First-principles data

HSE06@PBE predicts that monoclinic indium aluminum gallium phosphide In3AlGaP5 (Cm, monoclinic) has a calculated min. direct gap of 1.980 eV. GW (G0W0 from PBE) predicts that half-Heusler AuScSn (F-43m, cubic) has a calculated min. direct gap of 1.643 eV. HSE06@PBE gives orthorhombic ordered Al0.75In0.25P (Amm2, orthorhombic) (uniaxial ε_[100] = +2.25%, ε⊥ = 0) a calculated min. direct gap of 2.280 eV. PBE predicts that rhombohedral CGe (R-3m, rhombohedral) (in the SiC lattice) (remark: doubtful: the gap is so narrow that the bands may be crossed or inverted) has a calculated min. direct gap of 2.112 eV. PBE0 gives SiSn (P63mc) a calculated min. direct gap of 1.486 eV. B3LYP predicts that the gallium antimonide GaSb (uniaxial strain ∥ [110]: +2%) has a calculated min. direct gap of 0.605 eV. Experiment gives unstrained GaSb (cubic, F-43m) a band gap of 0.7 eV (300 K). HSE06 predicts that zinc-blende GaN has a calculated min. direct gap of 2.577 eV. In the lab, GaN (F-43m) shows a band gap of 3.23 eV (zincblende, direct, modulated photoreflectance). r2SCAN predicts that orthorhombic iron sulfide FeS2 (Pnnm, orthorhombic) (in the FeSe2 lattice) has a calculated min. direct gap of 1.262 eV. HSE06 gives rhombohedral B4Co3LaO12 (R32, rhombohedral) (+3% equibiaxial strain in (0001), other strain components zero) a calculated min. direct gap of 3.508 eV. PBE0 gives rhombohedral scandium indium oxide ScIn3O6 (R3, rhombohedral) (under biaxial strain of +1.6% in the (0001) plane) a calculated min. direct gap of 4.170 eV. PBEsol gives MgZn3O4 (P3m1) a calculated min. direct gap of 1.065 eV. Experiment gives MgZn3O4 (alloy, P63mc) a band gap of 3.83 eV (film, optical absorption). HSE06 predicts that In5P3As2 (Cm) (-1.5% uniaxial strain along [001]) has a calculated min. direct gap of 0.909 eV. Measurements on In5P3As2 (alloy, F-43m) find a band gap of 0.93 eV (film, 4 K, photoluminescence). WC predicts that TiWO5 (Pmm2) (on the lattice of HfWO5) has a calculated min. direct gap of 0.519 eV. RPBE gives 3C-CSi a calculated min. direct gap of 4.631 eV. In experiments on it, the smallest direct gap is 6.0 eV (3C, 298 K). r2SCAN+SOC gives a sheet of PbSeO3 (+3% biaxial strain in its plane) a calculated min. direct gap of 3.956 eV. PBEsol gives rhombohedral ordered ZnS0.2Te0.8 (R3m, rhombohedral) (under biaxial strain of -1.2% in the (0001) plane) a calculated min. direct gap of 0.452 eV. BLYP predicts that monoclinic lanthanum scandium tantalum oxide LaScTa2O8 (Cm, monoclinic) (uniaxial strain ∥ [100]: -1%) has a calculated min. direct gap of 3.720 eV. LAK predicts that rhombohedral lead magnesium selenide Pb3MgSe4 (R-3m, rhombohedral) has a calculated min. direct gap of 1.241 eV. LDA gives NaCl-type CsF a calculated min. direct gap of 5.353 eV. LDA gives monoclinic zirconium sulfide ZrS3 (P21/m, monoclinic) (under biaxial strain of -1% in the (001) plane) a calculated min. direct gap of 0.975 eV. When unstrained ZrS3 (ZrSe3 type, P21/m) is measured, the smallest direct gap is 2.57 eV (single crystal, E perpendicular to b, optical absorption). HSE06@PBE gives tetragonal Cl3NbO (P42/mnm, tetragonal) a calculated min. direct gap of 4.122 eV. PBEsol gives monoclinic GeN8Si2Sn3 (Pm, monoclinic) (-3.6% equibiaxial strain in (001), other strain components zero) a calculated min. direct gap of 1.064 eV. B3LYP gives ScGaAl2N4 (P-42m) (+1.6% biaxial strain in the (001) plane, other dimensions held) a calculated min. direct gap of 4.939 eV. r2SCAN predicts that CaIrO3-type Ga2O3 has a calculated min. direct gap of 2.200 eV. When Ga2O3 (β, C2/m) is measured, the smallest direct gap is 4.9 eV (ARPES). r2SCAN0 predicts that CuScS2 (I-42d) has a calculated min. direct gap of 3.360 eV. When CuScS2 (P3m1) is measured, the smallest direct gap is 2.3 eV (optical absorption). PBEsol predicts that Mg2AsI (R3m) (-3% biaxial strain in the (0001) plane) has a calculated min. direct gap of 0.663 eV. PBEsol gives BaCaHf2O6 (Pm) a calculated min. direct gap of 3.720 eV. PBE0@PBE predicts that trigonal ordered Ga0.75Al0.25As (P3m1, trigonal) (under biaxial strain of +1% in the (0001) plane) has a calculated min. direct gap of 1.935 eV. In the lab, Ga0.75Al0.25As (alloy, F-43m) shows a band gap of 1.81 eV (film, 300 K, direct, reflectivity). r2SCANh predicts that orthorhombic cadmium mercury zinc telluride CdHg2Zn2Te5 (Imm2, orthorhombic) (uniaxial ε_[100] = +2.25%, ε⊥ = 0) has a calculated min. direct gap of 0.948 eV. HSE06@PBE predicts that 2H-MoTe2 has a calculated min. direct gap of 1.464 eV. Experimentally, it has a smallest direct gap of 1.03 eV (room-temperature photoluminescence). BLYP gives trigonal ordered MoSe0.5Te1.5 (P3m1, trigonal) a calculated min. direct gap of 0.895 eV. HSE06@PBE gives orthorhombic H2O4Se (P212121, orthorhombic) (uniaxial ε_[010] = +1%, ε⊥ = 0) a calculated min. direct gap of 5.724 eV.